According to GGA-PBEsol, the NiCoSi4(101) surface in P4/mmm (12.3 Å thick film) has a work function φ of 4.94 eV.
According to PET-OMat-S (machine-learned potential), the CrS2(110) surface in I-42d (7.2 Å thick film) has a surface energy σ of 0.00 J/m2.
At the GGA-PBEsol level, a sheet of MoSeTe in R3m (4 layers) (remark: doubtful) shows a work function φ of 5.36 eV.
According to GGA-PBEsol, the epsilon-FeSi-type NiSi(110) surface (9.5 Å thick film) has a surface energy σ of 1.25 J/m2.
According to HSE, a (110)-oriented film of InScYN3 (film thickness ~10 Å) has a valence band maximum below the vacuum level of 4.30 eV.
According to GGA-PBEsol, the ZnCd2Se3(100) surface in I-4m2 (8.5 Å thick film) has a calculated E_g (direct) of 1.361 eV. As measured, bulk ZnCd2Se3 (alloy, P63mc) has a band gap of 1.99 eV (295 K, photoluminescence).
According to GGA-PBEsol, the (010) surface of MnP-type PdSi in Pnma (6.9 Å film) has a surface energy σ of 1.62 J/m2.
According to GGA-PBEsol, the MoP(11-20) surface in P-6m2 (9.7 Å thick film) has a work function φ of 4.64 eV.
At the PET-OMAD-S (machine-learned potential) level, GeSi2N4 in Pm shows an average volume per atom of 11.1 Å³/atom.
At the HSE06@PBE level, the orthorhombic ZnSiN2(100) surface in Pna21 (7.9 Å thick film) shows a calculated E_gap of 3.45 eV.
At the r²SCAN level, β-SrSi2 in I41/amd shows an average volume per atom of 22.8 Å³/atom. Experimentally, it has a volume of 22.63 Å³/atom (diffraction).
At the GGA-PBE level, the Pd(110) surface in Fm-3m (9.8 Å thick film) shows a mean nearest-neighbour distance of 2.727 Å, a film thickness (nucleus to nucleus) of 8.195 Å and a minimum distance between any two atoms of 2.714 Å.
At the r²SCAN level, a neutral missing W atom in a sheet of ordered Ta0.5Nb0.5WS4 (36-atom supercell) shows a work function φ of 6.14 eV.
At the LDA level, a neutral Cu interstitial in TiSnS2Se2 in P3m1 (24-atom cell, from the pure elements) (remark: doubtful: it includes the strain energy of another functional's geometry) shows an E_form of -0.44 eV.
At the r²SCAN level, the (010) surface of ZrTiO4 in P21212 (7.7 Å film) shows a valence band maximum below the vacuum level of 6.72 eV.
According to vdW-DF2, NiLiO6I in P312 (remark: doubtful) has an orientationally averaged effective hole mass (harmonic average) of 4.808 m_e.
At the PBEsol+D3(BJ) level, a 2D slab of CuI in P3m1 (4 monolayers) shows a CBM effective mass of 0.28 m_e.
According to GGA-PBEsol, tetragonal perovskite ZrSrO3 has a calculated E_gap of 3.58 eV.
At the GGA-PBEsol level, the SiO2(010) surface in Pna21 (7.1 Å thick film) shows a surface energy σ of 2.02 J/m2. When SiO2 (phase not stated) is measured, the mean surface energy is 0.2577 J/m² (powder, filler surface in air, sum of dispersion and polar components, gravimetric wetting measurement).
According to optB88-vdW, a sheet of Sb2Se2Te in R3m (1 layer) (remark: doubtful) has an EA of 4.81 eV.
At the MACE-MPA-0 (machine-learned potential) level, AlGa2Li3O6 in C2/m shows an average volume per atom of 8.8 Å³/atom.
According to revTPSS, a neutral In vacancy in InAl5 in C2/m (36-atom cell, In-rich) (remark: doubtful: it includes the strain energy of another functional's geometry) has an E_form of 0.54 eV.
At the PBE+D4 level, a Sb atom occupying an In lattice site in rock-salt InSe in Fm-3m (1 of 16 replaced) shows a N(E) within ~0.4 eV of E_F of 0.453 states/eV per atom.
According to PBE0, SnCdBa4As4 in Cm (remark: doubtful: the step to a band edge, which was taken from another method's bands, may not hold here) has a calculated E_gap of 0.95 eV.